crystal	space group	case	method	remark	result	expt.
InGaBiCl	P3m1, trigonal	-	rev-vdW-DF2	-	D(E) averaged from about 0.2 eV below to about 0.2 eV above EF 0.337 states/eV per atom	-
ScCo2	Fd-3m	-	PBE	doubtful	volume per atom 14 Å³ per atom	volume 13.63 Å³/atom (diffraction)
Ge2Y2Te5	P-3m1, trigonal	-	rVV10	-	volume per atom 32 Å³ per atom	-
RuCuAl2	P4/mmm	-	PBE	-	crystal density 6.714 g/cm3; average nearest-neighbor distance 2.589 Å; a 3.073 Å; unit cell dimension c 5.724 Å; average distance from the Ru site to its 8 nearest neighbors 2.576 Å	-
ScIn2GaN4	Cm, monoclinic	at 7.5 GPa	PET-OMAD-S (machine-learned potential)	-	volume per atom 13 Å³ per atom	-
LiFePO4	Pnma	-	PBEsol	not the ground state	volume per atom 10 Å³ per atom	volume 10.40 Å³/atom (293 K, diffraction)
Cd2SSe	P-4m2, tetragonal	-3.6% biaxial strain in the (001) plane, other dimensions held	Stillinger-Weber (force field)	-	strain energy 30.14 meV/atom; direction-averaged in-plane stress σip (positive for tension) -5.423 GPa	-
Sc2O2Se	I4/mmm	-	PBEsol	-	B0 106 GPa	-
In3SbS2Se4	Cm, monoclinic	-	PET-MAD-S 1.6+D3(BJ) (machine-learned potential)	-	B0 31 GPa	-
MgSnNb2O8	Amm2, orthorhombic	-	PBE	-	crystal density 4.457 g/cm3; average nearest-neighbor distance 1.927 Å; a 6.379 Å; b lattice parameter 5.689 Å; unit cell dimension c 9.378 Å; average distance from the Nb site to its 6 nearest neighbors 2.027 Å	-
Mg2SnSiO6	R3, rhombohedral	+1.2% uniaxial strain along [0001]	PBE	without LO-TO splitting	maximum zone-center phonon frequency (no LO-TO splitting) 669 cm⁻¹	-
Al2TaNbO8	Cm, monoclinic	+1.2% biaxial strain in the (010) plane	SevenNet-l3i5 (machine-learned potential)	-	strain energy 3.585 meV/atom; direction-averaged in-plane stress σip (positive for tension) 3.845 GPa	-